DFT results

Compound & Space group & System & Theory & Remark & Result & experiment \\
\hline
Zr3Li & I4/mmm & hafnium on the lithium site, 1-in-8 replacement & r²SCAN+SOC & - & near-Fermi-level density of states (DOS, window half-width ≈ 0.4 eV) 1.049 states/eV per atom & - \\
Pd8Sc & C2/m & - & SOGGA & - & near-Fermi-level density of states (DOS, window half-width ≈ 0.4 eV) 1.001 states/eV per atom & - \\
USb2 & P4/nmm & - & GGA-PBEsol & - & near-Fermi-level density of states (DOS, window half-width ≈ 0.4 eV) 2.171 states/eV per atom; largest on-site spin moment 1.764 Bohr magnetons & ordered moment = 1.9 μB (single crystal, for U, elastic neutron scattering) \\
SnZr2Mg & I4/mmm & - & HSE & - & near-Fermi-level density of states (DOS, window half-width ≈ 0.4 eV) 0.501 states/eV per atom & - \\
Ag3Pt13 & Amm2 & - & HISS & - & near-Fermi-level density of states (DOS, window half-width ≈ 0.4 eV) 0.768 states/eV per atom & - \\
Sr3Mg9Zn2 & Immm & - & AM05 & - & near-Fermi-level density of states (DOS, window half-width ≈ 0.4 eV) 0.598 states/eV per atom & - \\
In2V4CN & P-3m1 & - & r²SCAN+SOC & - & near-Fermi-level density of states (DOS, window half-width ≈ 0.4 eV) 0.749 states/eV per atom & - \\
Sr5Ge2Sb & Fmmm & - & rev-vdW-DF2 & - & near-Fermi-level density of states (DOS, window half-width ≈ 0.4 eV) 0.341 states/eV per atom & - \\
InNi3 & P63/mmc & arsenic on the nickel site, 1-in-18 replacement & r²SCAN+rVV10 & - & near-Fermi-level density of states (DOS, window half-width ≈ 0.4 eV) 0.897 states/eV per atom; largest on-site spin moment 0.000 Bohr magnetons & - \\
W3GeSi5 & Fmm2 & indium on the silicon site (next to 1 Ge, 4 Si and 5 W), 1-in-15 replacement & HSE12s & - & near-Fermi-level density of states (DOS, window half-width ≈ 0.4 eV) 0.169 states/eV per atom & - \\
Ag3Pt2La & P6/mmm & strontium on the lanthanum site, 1-in-6 replacement & SCAN+rVV10 & - & near-Fermi-level density of states (DOS, window half-width ≈ 0.4 eV) 0.308 states/eV per atom & - \\
Sn2Pd9Pt & P4/mmm & indium on the tin site, 1-in-4 replacement & OFR2 & - & near-Fermi-level density of states (DOS, window half-width ≈ 0.4 eV) 0.951 states/eV per atom & - \\
Hf4Zr2CO2 & C2/m & - & HSE & - & near-Fermi-level density of states (DOS, window half-width ≈ 0.4 eV) 0.505 states/eV per atom; polycrystalline shear modulus in the Voigt-Reuss-Hill approximation 74.18 GPa; Young's modulus (Voigt–Reuss–Hill average) 195.2 GPa; formation energy referenced to the P-31m phases of Zr6CO2 and Hf6CO2 -3.141 meV per atom; Poisson's ratio (Hill) 0.316; polycrystalline longitudinal sound velocity 5.005 km/s & - \\
InFe2Ba3O9 & P-3m1 & copper on the iron site, 1-in-4 replacement & HISS & - & near-Fermi-level density of states (DOS, window half-width ≈ 0.4 eV) 0.117 states/eV per atom; DOS spin polarization near EF 33.45 %; net spin magnetization integrated over the cell 11 Bohr magnetons; largest on-site spin moment 3.290 Bohr magnetons & - \\
Ir3Ni4 & I4/mmm & - & r²SCAN & - & near-Fermi-level density of states (DOS, window half-width ≈ 0.4 eV) 1.417 states/eV per atom & - \\
Ag4Zr & C2/m & - & GGA-PBEsol & doubtful: it relaxed to a cell whose proportions differ from the given one's by over 8% & near-Fermi-level density of states (DOS, window half-width ≈ 0.4 eV) 0.430 states/eV per atom; polycrystalline shear modulus in the Voigt-Reuss-Hill approximation 35.24 GPa; Young's modulus (Voigt–Reuss–Hill average) 96.37 GPa; Poisson's ratio (Hill) 0.367; polycrystalline longitudinal sound velocity 4.116 km/s; transverse sound velocity vt of the polycrystalline aggregate 1.886 km/s & - \\
Pt2MnSc & P4/mmm & - & GGA-PBEsol & - & near-Fermi-level density of states (DOS, window half-width ≈ 0.4 eV) 0.483 states/eV per atom; DOS spin polarization near EF -74.84 %; largest on-site spin moment 3.659 Bohr magnetons & - \\
GaZnAg & P3m1 & - & r²SCAN & doubtful & near-Fermi-level density of states (DOS, window half-width ≈ 0.4 eV) 0.322 states/eV per atom & - \\
Sn3Ag12Au & Amm2 & - & AM05 & - & near-Fermi-level density of states (DOS, window half-width ≈ 0.4 eV) 0.290 states/eV per atom & - \\
Pd6YSb & P4/mmm & - & r²SCAN & - & near-Fermi-level density of states (DOS, window half-width ≈ 0.4 eV) 0.433 states/eV per atom & - \\
Ga4V8B3C & R3m & - & MS-B86bl & - & near-Fermi-level density of states (DOS, window half-width ≈ 0.4 eV) 0.480 states/eV per atom & - \\
Ta4WCrZr2C8 & P-1 & - & HSE & - & near-Fermi-level density of states (DOS, window half-width ≈ 0.4 eV) 0.236 states/eV per atom; DOS spin polarization near EF -6.91 %; largest on-site spin moment 2.574 Bohr magnetons; formation energy referenced to the C2/m phases of ZrCrTa2C4 and ZrWTa2C4 -6.201 meV per atom & - \\
dititanium carbide & P-62m & - & GGA-PBEsol & - & near-Fermi-level density of states (DOS, window half-width ≈ 0.4 eV) 0.712 states/eV per atom & - \\
Al2Ti5CN2 & R-3m & - & HSE & - & near-Fermi-level density of states (DOS, window half-width ≈ 0.4 eV) 0.342 states/eV per atom & - \\